DFT results

Crystal & Space group & Case & Method & Remark & Magnetic moment [μB/atom] & observed \\
\hline
CuAu-I-type PdMn & - & uniaxial [110] strain of -2.25%, laterally clamped & SCAN & - & 0.00 & - \\
Fe$_{2}$Pt$_{5}$Ni & I4/mmm, no. 139 & biaxially strained by -3.6% in the (001) plane, cell otherwise fixed & PBEsol & - & 1.06 & - \\
TaFePtPd & I-4m2 & -2% biaxial strain in the (001) plane & r2SCAN & - & 0.53 & - \\
CuAg$_{2}$Co$_{3}$ & C2/m, no. 12 & - & rev-vdW-DF2 & - & 0.80 & - \\
Nb$_{3}$Ti$_{2}$N$_{5}$ & P-6m2, no. 187 & - & LDA (VWN) & - & 0.00 & - \\
TiVWC$_{3}$ & P-6, no. 174 & - & PBEsol & - & 0.03 & - \\
spinel Ni$_{2}$GeO$_{4}$ & - & P = 16 GPa & MS-B86bl & - & 0.57 & - \\
MnFe & Pm-3m, no. 221 & - & PBEsol & - & 1.52 & - \\
DyNaS$_{2}$ & R-3m, no. 166 & - & HSE06 & - & 1.25 & - \\
V$_{2}$HfS$_{2}$Se$_{3}$Te & Cm, no. 8 & - & rVV10 & - & 0.23 & - \\
HfMnBr$_{6}$ & R-3, no. 148 & - & r²SCAN+rVV10 & - & 0.62 & - \\
Fe$_{2}$MnSi & Fm-3m, no. 225 & +0.8% biaxial strain parallel to (110) & WC & - & 0.75 & unstrained Fe2MnSi (Fm-3m): saturation moment per atom = 0.65 μB (magnetization) \\
NbCrSr$_{2}$O$_{6}$ & C2/m, no. 12 & P = 2 GPa & WC & not the ground state & 0.30 & - \\
NiLaO$_{2}$ & P4/mmm, no. 123 & -2% biaxial strain parallel to (100) & PBEsol & - & 0.00 & - \\
TaFe$_{2}$Ge & Fm-3m, no. 225 & - & mBEEF & - & 0.25 & - \\
RuBaAsO$_{6}$ & P312, no. 149 & - & PBEsol+U & not the ground state & 0.31 & - \\